According to TM, aluminum-site palladium (site 3 of 3) in WAl<sub>5</sub> (P6<sub>3</sub>22) (1 out of 30) (remark: doubtful: it includes the strain energy of another functional's geometry) has a substitutional energy of -0.58 eV.
According to HLE17, NiWO<sub>4</sub> (P2/c) (remark: not the ground state) has a maximum local spin moment of 1.624 Bohr magnetons. Experiment gives it an ordered moment of 2.25 μB (single crystal, for Ni, single-crystal neutron diffraction).
According to DFT (r2SCAN), the (100) surface of SrIrCoB2 (I-4m2) (5.6 Å film) has a surface formation energy of 2.05 J m-2.
At the DFT (r2SCAN) level, Cd<sub>5</sub>Pb<sub>3</sub>S<sub>2</sub>Se<sub>2</sub>Te<sub>4</sub> (Fmmm) shows a calculated bandgap energy of 0.00 eV.
At the hybrid DFT (HSE06) level, platinum-site copper (14-fold site) in Pt<sub>3</sub>NiAl<sub>4</sub> (P4/mmm) (1 out of 12) shows a substitutional energy of 1.10 eV.
At the EAM (force field) level, Au<sub>4</sub>Al<sub>3</sub> (I4/mmm) (remark: doubtful: it relaxed to a cell whose proportions differ from the given one's by over 8%) shows a volume per atom of 17.5 Å^3/atom.
According to DFT (r2SCAN), Pd<sub>5</sub>Sn<sub>2</sub>(0 1 0) surface (Ibam) (slab thickness = 12.5 Å) (remark: doubtful) has a N(E) within ~0.2 eV of E<sub>F</sub> of 0.447 states/eV per atom.
According to HISS, the (100) surface of Ga5P3As2 (Imm2) (7.8 Å film) has an ionisation energy of 5.93 eV.
At the WC level, gallium-site zinc (2-fold site) in FeGa<sub>5</sub> (I4/mcm) (1 out of 20) shows a N(E) within ~0.4 eV of E<sub>F</sub> of 0.603 states/eV per atom, a spin polarization near the Fermi level of -19.65 % and a maximum local spin moment of 0.677 Bohr magnetons.
According to HSEsol, an atomically thin sheet of Ca<sub>2</sub>PbBr<sub>6</sub> has an ionisation energy of 7.74 eV.
According to DFT (LDA), platinum-site nickel in Zr<sub>3</sub>Pt<sub>2</sub>AuAl<sub>3</sub> (P31m) (1 out of 6) has a N(E) within ~0.4 eV of E<sub>F</sub> of 0.558 states/eV per atom.
According to rVV10, PtSnMoS<sub>6</sub> (P312) (remark: without LO-TO splitting) has a top zone-centre optical mode of 336 cm⁻¹.
At the DFT (LDA) level, thallium-site lead (site 2 of 2) in YTl<sub>2</sub>InBr<sub>6</sub> (R3) (1 out of 6) (remark: doubtful: it includes the strain energy of another functional's geometry) shows a substitutional energy of 1.38 eV.
At the DFT (r2SCAN) level, ruthenium-site phosphorus in layered perovskite Sr<sub>2</sub>RuO<sub>4</sub> (1 out of 5) shows an a-axis length of 3.815 Å, a c of 12.71 Å, an average nearest-neighbor distance at the 6-coordinate dopant site of 1.741 Å and a relative variation of the volume per atom of -2.480 %.
At the r2SCAN+rVV10 level, a neutral F vacancy (site 1 of 3) in a sheet of Ge2SnF8 (33-atom cell) shows a net magnetic moment of the simulation cell (spin only) of 1 Bohr magnetons and a maximum local spin moment of 0.198 Bohr magnetons.
According to vdW-DF2, Be<sub>2</sub>Zn<sub>3</sub>Se<sub>5</sub>(11-20) surface (R3m) (slab thickness = 3.8 Å) has an ionisation energy of 6.28 eV.
According to DFT-PBEsol, a neutral Y vacancy in a sheet of YInI6 (32-atom cell) has a net magnetic moment of the simulation cell (spin only) of 3 Bohr magnetons and a maximum local spin moment of 0.360 Bohr magnetons.
According to DFT (r2SCAN), HfAgAu<sub>3</sub> (Amm2) has a calculated bandgap energy of 0.00 eV.
According to r2SCAN+rVV10, selenium-site chlorine (site 2 of 3) in Ge<sub>4</sub>SSe<sub>3</sub> (Pc) (1 out of 12) has a substitutional energy of 0.28 eV.
At the DFT-PBEsol level, MnAu2Ag6 (C2/m) shows a magnetic moment per atom of 0.46 μB/atom.
At the PET-MAD-S 1.6 (machine-learned potential) level, the (110) surface of LaYAl2 (P4/mmm) (20.6 Å film) shows a surface formation energy of 1.04 J m-2.
According to HSEsol, SrPd<sub>2</sub>Si<sub>2</sub>(1 0 0) surface (I4/mmm) (slab thickness = 6.4 Å) has an electron work function of 3.60 eV.
At the r2SCAN-L level, selenium-site chlorine (site 3 of 4) in TaMo<sub>3</sub>Se<sub>8</sub> (Pmm2) (1 out of 16) shows a N(E) within ~0.4 eV of E<sub>F</sub> of 0.408 states/eV per atom.
According to AM05, Sn<sub>2</sub>SiN<sub>4</sub> (Imma) has a volume per atom of 11.5 Å^3/atom.
At the DFT-PBEsol level, indium-site cadmium (site 4 of 4) in Ca<sub>2</sub>LaIn<sub>9</sub> (P4/mmm) (1 out of 18) shows a N(E) within ~0.4 eV of E<sub>F</sub> of 0.487 states/eV per atom.
According to HSE12, LuFe<sub>4</sub>Ge<sub>2</sub>(1 0 0) surface (P4<sub>2</sub>/mnm) (slab thickness = 3.5 Å) has a magnetic moment per atom of 1.61 μB/atom.
According to DFT (r2SCAN), bismuth-site germanium in a sheet of SrBiSe<sub>2</sub>F (1 out of 4) (remark: doubtful) has an electron work function of 5.33 eV.
According to DFT (LDA), Sc<sub>2</sub>Cu<sub>2</sub>In (P4/mbm) (remark: doubtful: it includes the strain energy of another functional's geometry) has an enthalpy of formation of -0.43 eV/atom.
According to hybrid DFT (HSE06), K<sub>2</sub>CaBr<sub>4</sub>(1 0 0) surface (C2/m) (slab thickness = 12.2 Å) has an EA of 1.57 eV.
At the rVV10 level, LaGaO3 (Imma) (remark: doubtful: it includes the strain energy of another functional's geometry) shows an enthalpy of formation of -2.86 eV/atom.
At the hybrid DFT (HSE06) level, rubidium-site barium in RbKAuSb (P2<sub>1</sub>/m) (1 out of 8) shows a calculated largest energy gap near the Fermi level of 1.334 eV and a calculated energy gap between occupied and unoccupied states of 0.000 eV.
At the r2SCAN+D3(BJ) level, neutral antisite boron on the platinum sublattice (6-fold site) in BaLaPt<sub>8</sub>B<sub>2</sub> (P6/mmm) (36-site supercell, all Δμ = 0 relative to the elemental phases) shows a defect formation enthalpy ΔH<sub>f</sub> of 1.87 eV.